Simulation summary

Q: What does DFT-r2SCAN give for zirconium incorporated on the niobium sublattice in tetragonal NbAsO5 (space group P4/n) (1 of 4 replaced)?
A: The net spin moment of the cell is 1 μB and the largest spin moment on one atom is 0.626 μB.

Q: What does vdW-DF-C09 give for phosphorus incorporated on the nitrogen sublattice in orthorhombic NiCN2 (space group Cmcm) (1 of 16 replaced) (remark: doubtful: it includes the strain energy of another functional's geometry)?
A: The substitution energy is 1.88 eV.

Task: estimate the DFT-HSE06 result for rhombohedral Pd2CuSn4(0001) surface (space group R-3m) (d_slab = 9.0 Å) (remark: doubtful: it includes the strain energy of another functional's geometry).
Answer: surface energy 0.81 J/m²

Task: estimate the HISS result for tetragonal Zr4AlAs(101) surface (space group P4/mcc) (d_slab = 6.3 Å).
Answer: theoretical band gap 0.00 eV

Task: estimate the r2SCAN+rVV10+SOC result for In substituting for Si (site 3 of 3) in Y2Ir3Si5 (space group C2/c) (1 in 20).
Answer: density of states within about 0.4 eV of the Fermi level 0.322 states/eV per atom

Q: What does DFT-PBEsol give for TaW2Re4 (space group I4mm)?
A: The theoretical band gap is 0.00 eV.

Task: estimate the DFT-r2SCAN result for chromium incorporated on the vanadium sublattice (next to 4 Ti and 4 V) in cubic TiV2Ir (space group F-43m) (1 of 16 replaced).
Answer: substitution energy 0.28 eV

Task: estimate the DFT-HSE06 result for phosphorus incorporated on the bismuth sublattice in tetragonal Ga2SbBi (space group P-4m2) (1 of 8 replaced) (remark: doubtful: it includes the strain energy of another functional's geometry).
Answer: substitution energy -0.53 eV

Task: estimate the HLE16 result for triclinic Ba3SrCu4O6 (space group P1).
Answer: theoretical band gap 2.87 eV

Task: estimate the DFT-PBEsol result for L21 TiFe2Ga(110) surface (d_slab = 4.1 Å) (remark: doubtful).
Answer: net magnetic moment 0.58 μB per atom

Task: estimate the DFT-PBEsol result for monoclinic Ru4IrRh3Co2 (space group C2).
Answer: formation energy 0.07 eV per atom

Q: What does DFT-PBEsol give for monoclinic CoFe2Se4 (space group C2/m)?
A: The lattice constant a is 11.76 Å, the lattice constant b is 3.467 Å, the lattice constant c is 5.918 Å, the density is 7.555 g/cm³, the mean distance to the nearest neighbour is 2.345 Å and the β of the conventional cell is 117.5 °.
When it is measured, b = 3.53 Å (X-ray diffraction, on the paper's own axes).

Q: What does BLYP give for the (110) surface of Sc2PdZn6 (space group C2/m) (9.5 Å film)?
A: The work function is 3.21 eV.

Q: What does PET-OMat-S (machine-learned potential) give for a neutral barium-site vacancy (18-fold site) in monoclinic Ba3Hg10In (space group C2/m) (28-atom supercell, elemental reference states)?
A: The formation energy is 2.02 eV.

Q: What does DFT-r2SCAN give for monoclinic Y2Se3(010) surface (space group C2/c) (d_slab = 12.0 Å)?
A: The ionization potential is 5.78 eV.

Task: estimate the PET-OMat-S (machine-learned potential) result for a neutral W interstitial in HfW2C2 (space group R-3m) (35-atom cell, from the pure elements).
Answer: formation energy 5.87 eV